tetragonal SRO (space group I4/mcm, No. 140), uniaxial strain ∥ [100]: +2.4%
functional: WC
N(E) within ~0.2 eV of EF: 0.506 states/eV per atom
near-EF spin polarization: -24.25 %
largest atomic spin magnetic moment: 1.137 μB
observed: unstrained SrRuO3 (Pnma): ordered moment = 1.4 μB (for Ru, neutron powder diffraction)

TlSc₂P₃ (space group P6̄m2, No. 187)
functional: DFT-r2SCAN
N(E) within ~0.2 eV of EF: 0.273 states/eV per atom

cobalt distannide (space group I4/mcm, No. 140)
functional: DFT (LDA)
N(E) within ~0.2 eV of EF: 0.493 states/eV per atom

MoZrN₂ (space group R3̄m, No. 166)
functional: DFT-PBEsol
N(E) within ~0.2 eV of EF: 0.517 states/eV per atom
mean Fermi speed: 4.951 10⁵ m/s

Nb₃Ta₃CN₂ (space group P3m1, No. 156)
functional: DFT (LDA)
N(E) within ~0.2 eV of EF: 0.381 states/eV per atom

CsCl-type RuSi (space group Pm-3m)
functional: LAK
remark: doubtful
N(E) within ~0.2 eV of EF: 0.116 states/eV per atom

B2 InRh
functional: SCAN
N(E) within ~0.2 eV of EF: 0.516 states/eV per atom
mean Fermi speed: 3.944 10⁵ m/s

TiHfGe₂ (space group Pmn2₁, No. 31), at the lattice parameters of HfTiSi₂
functional: DFT-r2SCAN
N(E) within ~0.2 eV of EF: 0.220 states/eV per atom

NiPtCoMn (space group Imma, No. 74), -3% isotropic strain within the (001) plane
functional: WC
N(E) within ~0.2 eV of EF: 1.183 states/eV per atom
near-EF spin polarization: 26.74 %
largest atomic spin magnetic moment: 2.767 μB

MoTaSe4, sheet, on the lattice of HfTaSe4
functional: DFT-PBE
N(E) within ~0.2 eV of EF: 0.636 states/eV per atom

CoMo₂ (space group Fm3̄m, No. 225)
functional: DFT-PBE
N(E) within ~0.2 eV of EF: 1.365 states/eV per atom
mean Fermi speed: 3.207 10⁵ m/s

Pt₃V (space group Pm3̄m, No. 221), at the lattice parameters of FePt₃
functional: DFT (LDA)
N(E) within ~0.2 eV of EF: 1.065 states/eV per atom
mean Fermi speed: 2.719 10⁵ m/s
near-EF spin polarization: 72.66 %
largest atomic spin magnetic moment: 1.326 μB
observed: unstrained Pt3V (phase not stated): ordered moment = 1 μB (for V, 1.7 K, atomically ordered)

1T-chromium diselenide
functional: DFT-r2SCAN
N(E) within ~0.2 eV of EF: 0.474 states/eV per atom
mean Fermi speed: 4.823 10⁵ m/s
near-EF spin polarization: 53.61 %
largest atomic spin magnetic moment: 2.839 μB

CuPt (space group P4/mmm, No. 123)
functional: DFT (LDA)
remark: doubtful
N(E) within ~0.2 eV of EF: 0.855 states/eV per atom

MnAuC₂O₆ (space group R3̄, No. 148)
functional: WC
N(E) within ~0.2 eV of EF: 0.376 states/eV per atom
near-EF spin polarization: 99.99 %
largest atomic spin magnetic moment: 3.416 μB

In₂MoB₂ (space group Imm2, No. 44)
functional: DFT-PBEsol
N(E) within ~0.2 eV of EF: 0.317 states/eV per atom

AuAgHg2 (space group Fm-3m)
functional: DFT-PBEsol
N(E) within ~0.2 eV of EF: 0.283 states/eV per atom
mean Fermi speed: 12.83 10⁵ m/s
single-crystal elastic constant C11: 103.6 GPa
single-crystal elastic constant C12: 108.9 GPa
single-crystal elastic constant C44: 33.58 GPa

AuBiS2 (space group P3m1), at 6 GPa
functional: DFT-PBE
N(E) within ~0.2 eV of EF: 0.291 states/eV per atom
mean Fermi speed: 4.347 10⁵ m/s

Li2PbNBi (space group P4mm)
functional: DFT-PBEsol
N(E) within ~0.2 eV of EF: 0.114 states/eV per atom

Ti₃Hf₃N₄ (space group R32, No. 155), at a pressure of 16 GPa
functional: DFT-PBEsol
N(E) within ~0.2 eV of EF: 0.380 states/eV per atom

CuNi₂ (space group I4/mmm, No. 139)
functional: WC
N(E) within ~0.2 eV of EF: 1.455 states/eV per atom
mean Fermi speed: 2.196 10⁵ m/s
near-EF spin polarization: -69.39 %
largest atomic spin magnetic moment: 0.481 μB

CuAl (space group P6̄m2, No. 187), uniaxial strain ∥ [11̄00]: -2%
functional: DFT-PBEsol
N(E) within ~0.2 eV of EF: 0.238 states/eV per atom
mean Fermi speed: 8.248 10⁵ m/s
energy relative to the unstrained structure: 1.446 meV/atom
tension-positive uniaxial stress: -2.422 GPa

PdAu (space group R-3m)
functional: DFT-PBE
remark: doubtful
N(E) within ~0.2 eV of EF: 0.638 states/eV per atom

SnGe3 (space group P3m1), +1% biaxial strain in the (11-20) plane
functional: DFT (LDA)
N(E) within ~0.2 eV of EF: 0.096 states/eV per atom
energy relative to the unstrained structure: 1.881 meV/atom
avg. in-plane stress (+ = tension): 1.318 GPa